Calculated properties

crystal; symmetry; system; method; remark; result; measured
Sr3TaNb2O9; P-3m1; -; MACE-MPA-0 (machine-learned potential); -; formation energy per atom -3.0 eV per atom; -
TaAl4; C2/m; -; PBE; -; "cell length a 5.116 Å; b 2.978 Å; c-axis length 11.28 Å; density 5.651 g cm⁻³; average distance from each atom to its closest neighbor 2.789 Å; mean separation ⟨d⟩ between tantalum and its 12 closest neighbors 2.899 Å"; -
InSn2; P2_1; -; MACE-MPA-0 (machine-learned potential); -; atomic volume 28 Å3/atom; -
dimanganese arsenide; P4/nmm; -; PET-OMat-S (machine-learned potential); -; atomic volume 14 Å3/atom; volume = 14.86 Å³/atom (diffraction)
TeSe5; P1; neutral H interstitial, 36-atom cell, Te-rich; PBE+D3(BJ); -; defect formation energy 1.0 eV; -
GaNbO4; C2/m; (100) surface, 6.0 Å film; LDA; -; CBM depth below vacuum 4.3 eV; -
In2GaSb3; P3m1; (11-20) surface plane, 4.5 Å thick layer; PBEsol; -; E_vac − E_VBM 4.8 eV; -
CoNi2Cu2; I4/mmm; -; MACE-MPA-0 (machine-learned potential); -; atomic volume 11 Å3/atom; -
Sn3SiGe4; P3m1; neutral Sn vacancy (site 1 of 3), 32-atom cell; PBE; -; "mean outward NN displacement Δr around the defect -0.327 Å; greatest distance moved by any host atom 0.392 Å"; -
hexagonal-diamond germanium; P6_3/mmc; (11-20) surface plane, H-passivated thin film, t = 12.0 Å; HSE06; -; E_vac − E_VBM 4.7 eV; -
L10 NiFe; -; (101) surface plane, 10.3 Å thick layer; PBE; -; "near-Fermi-level density of states (DOS, window half-width ≈ 0.2 eV) 0.890 states/eV per atom; spin polarization around the Fermi energy -62.95 %; max. atomic spin moment ms 2.806 μB"; -
MoW3S8; Imm2; neutral vacancy on the S sublattice (site 3 of 4), supercell size: 24 atoms, reference: pure elements; LDA; doubtful: it includes the strain energy of another functional's geometry; defect formation energy 3.9 eV; -